Simulation summary

compound & symmetry & expt. & method & remark & result \\
\hline
TlSe-type TlS & - & a = 7.79, c = 6.79 Å (powder X-ray diffraction at room temperature) & RPBE & - & lattice constant a 8.294 Å; lattice constant c 7.101 Å \\
CuAl2-type Fe2B & - & a = 5.078 Å (CuAl2 type) & GGA-PBE & - & lattice constant a 5.053 Å; lattice constant c 4.231 Å \\
orthorhombic Li2SiO3 & Cmc2_1, No. 36 & a = 9.36, b = 5.395, c = 4.675 Å (diffraction, on the paper's own axes) & SCAN & - & lattice constant a 9.338 Å; lattice constant b 5.356 Å; lattice constant c 4.653 Å \\
TlBiTe2 & R-3m & a = 4.509, c = 23.13 Å (F5_1) & OFR2 & - & lattice constant a 4.503 Å; lattice constant c 23.357 Å \\
PbCu2O2 & C2/c & a = 8.223, b = 8.289, c = 6.015 Å (diffraction, on the paper's own axes) & revTPSS & - & lattice constant a 8.033 Å; lattice constant b 8.139 Å; lattice constant c 6.108 Å; cell angle β 133.43 degrees \\
triclinic NaYbP2S6 & P-1, No. 2 & - & rVV10 & - & lattice constant a 6.943 Å; lattice constant b 7.118 Å; lattice constant c 9.169 Å; cell angle α 87.52 degrees; cell angle β 86.96 degrees; cell angle γ 88.76 degrees \\
Y-124 (Ba2YCu4O8) & - & a = 3.869, b = 27.201, c = 3.839 Å (diffraction, on the paper's own axes) & HSE & - & lattice constant a 3.851 Å; lattice constant b 27.531 Å; lattice constant c 3.859 Å \\
orthorhombic rubidium copper vanadium sulfide (Rb2CuVS4) & Fddd, No. 70 & a = 5.448, b = 13.31, c = 23.431 Å (X-ray diffraction, on the paper's own axes) & vdW-DF3-opt2 & - & lattice constant a 5.410 Å; lattice constant b 13.156 Å; lattice constant c 23.063 Å \\
Si-I & - & a = 5.431 Å (face-centred cubic) & PBE+D3 & - & lattice constant a 5.421 Å \\
CoGa2O4 & Imma & - & vdW-DF-cx & - & lattice constant a 5.702 Å; lattice constant b 5.963 Å; lattice constant c 8.435 Å \\
Ba5Nb4O15 & P-3m1 & a = 5.79, c = 11.794 Å (powder XRD) & RPBE & - & lattice constant a 5.905 Å; lattice constant c 12.076 Å \\
monoclinic CsSbSe2 & P2_1/c, No. 14 & - & LAK & - & lattice constant a 16.503 Å; lattice constant b 10.332 Å; lattice constant c 7.444 Å; cell angle β 98.66 degrees \\
trigonal Cs3Sb2Br9 & P-3m1, No. 164 & a = 7.93, c = 9.716 Å & HSE & - & lattice constant a 8.111 Å; lattice constant c 9.858 Å \\
Pd2Al & Pnma & - & HSEsol & - & lattice constant a 5.387 Å; lattice constant b 4.022 Å; lattice constant c 7.739 Å \\
monoclinic K3Cr2P3S12 & P2_1/c, No. 14 & - & optB88-vdW & it relaxed far from the starting structure & lattice constant a 9.706 Å; lattice constant b 11.922 Å; lattice constant c 19.431 Å; cell angle β 113.71 degrees \\
A15 V3Ga & - & a = 4.83 Å (Cr3Si type) & r2SCAN0 & - & lattice constant a 4.922 Å \\
tetragonal barium neodymium zinc oxide (BaNd2ZnO5) & I4/mcm, No. 140 & a = 6.775, c = 11.548 Å (diffraction) & BLYP & - & lattice constant a 6.909 Å; lattice constant c 11.818 Å \\
orthorhombic KY(TeO3)2 & Pnma, No. 62 & a = 13.563, b = 5.991, c = 8.56 Å (298 K, diffraction, on the paper's own axes) & LAK & - & lattice constant a 13.767 Å; lattice constant b 6.028 Å; lattice constant c 8.675 Å \\
tetragonal calcium aluminum oxide (Ca12Al14O33) & I-4, No. 82 & - & vdW-DF-cx & - & lattice constant a 12.024 Å; lattice constant c 11.925 Å \\
2H-WSe2 & P63/mmc & a = 3.28 Å & RPBE & it relaxed far from the starting structure & lattice constant a 3.348 Å; lattice constant c 17.527 Å \\
hexagonal Be & P6_3/mmc, No. 194 & a = 2.286, c = 3.584 Å (hcp) & rev-vdW-DF2 & - & lattice constant a 2.262 Å; lattice constant c 3.551 Å \\
Pb7Bi4Se13 & C2/m & a = 13.991, b = 4.262, c = 23.432 Å (300 K, on the paper's own axes) & rVV10 & - & lattice constant a 14.355 Å; lattice constant b 4.309 Å; lattice constant c 23.972 Å; cell angle β 96.84 degrees \\
OsGe2 & C2/m & - & r²SCAN & - & lattice constant a 8.995 Å; lattice constant b 3.112 Å; lattice constant c 7.711 Å; cell angle β 119.20 degrees \\
chalcopyrite CuInSe2 & I-42d, No. 122 & a = 5.78, c = 11.62 Å & AM05 & - & lattice constant a 5.782 Å; lattice constant c 11.624 Å \\